With PET-OMat-S (machine-learned potential), we obtain for ZrVCu₂Ga₄ in P4mm (-3% [100] uniaxial strain) a volume of 15 Å³ per atom. With DFT (PBEsol), we obtain for Sc₅Ag₄Cd in P4/mmm a volume of 20 Å³ per atom. With DFT (PBEsol), we obtain for Pt10FeNi in P2/m (remark: not the ground state) a volume of 15 Å³ per atom. With PET-OMAD-S (machine-learned potential), we obtain for Ge₃SiC₂ in P1 (P = 5 GPa) a volume of 14 Å³ per atom. Calculations on MgCu₂O₃ in Pmmn with r2SCAN meta-GGA yield a volume of 10 Å³ per atom. In experiments on it, the volume is 9.94 Å³/atom (diffraction). Calculations on BaRhO₆I in P312 with CHGNet 0.3.0 (machine-learned potential) yield a volume of 16 Å³ per atom. With DFT (PBEsol), we obtain for A15 V3Sn in Pm-3n (-2.4% uniaxial strain along [111]) a volume of 15 Å³ per atom. In experiments on unstrained V3Sn (Pm-3n), the volume is 14.99 Å³/atom (diffraction). Calculations on Si₅Ge₄Sn in Imm2 (-1.2% [001] uniaxial strain) with HSE06 hybrid DFT yield a volume of 22 Å³ per atom. Calculations on Ga₂SiGeO₆ in P31m (P = 6 GPa) with DFT (PBEsol) yield a volume of 12 Å³ per atom. Calculations on Sr₃CaO in Pm3̄m with r2SCAN+rVV10 yield a volume of 33 Å³ per atom. With vdW-DF-cx, we obtain for CO2 in Fm-3m a volume of 7 Å³ per atom. In the lab, CO2 (Pa-3) shows a volume of 14.82 Å³/atom (150 K, diffraction). Calculations on Co₂AgCu in Pmma with SevenNet-l3i5 (machine-learned potential) yield a volume of 13 Å³ per atom. Calculations on Cs₂LiMnH₆ in P3̄m1 with DFT (PBEsol) yield a volume of 16 Å³ per atom. Calculations on Cu₂O in Imma (+0.5% equibiaxial strain in (010)) with DFT (PBEsol) yield a volume of 13 Å³ per atom. In the lab, unstrained Cu2O (Pn-3m) shows a volume of 12.97 Å³/atom (diffraction). With r2SCAN meta-GGA, we obtain for ZrVFe₂Ir₂Ga₂ in P4̄m2 a volume of 14 Å³ per atom. Calculations on CaIn2Sb in P4/mmm (at 4.5 GPa) with HISS yield a volume of 25 Å³ per atom. With HSE06 hybrid DFT, we obtain for Mg₄Sn₃S₇ in Imm2 (P = 1.5 GPa) a volume of 20 Å³ per atom. With DFT (PBEsol), we obtain for PbMg₂Se₂Te in Immm (+0.75% [001] uniaxial strain) a volume of 25 Å³ per atom. With r2SCAN+D3(BJ), we obtain for Hf₃PtS₂Se₆ in P2/m (-0.5% [010] uniaxial strain) a volume of 24 Å³ per atom. With PET-OMAD-S (machine-learned potential), we obtain for Ta₆GaSi in P6̄m2 a volume of 17 Å³ per atom. With HSE06 hybrid DFT, we obtain for BiTl₂FeO₆ in R3 (remark: not the ground state) a volume of 14 Å³ per atom. Calculations on Sc₃Ga₂Al₂N₇ in R3m with r2SCANh+SOC yield a volume of 10 Å³ per atom. Calculations on LaLuSi2 in Amm2 with DFT (PBEsol) yield a volume of 22 Å³ per atom. With DFT (PBEsol), we obtain for CoPt₅ in Cmmm a volume of 14 Å³ per atom.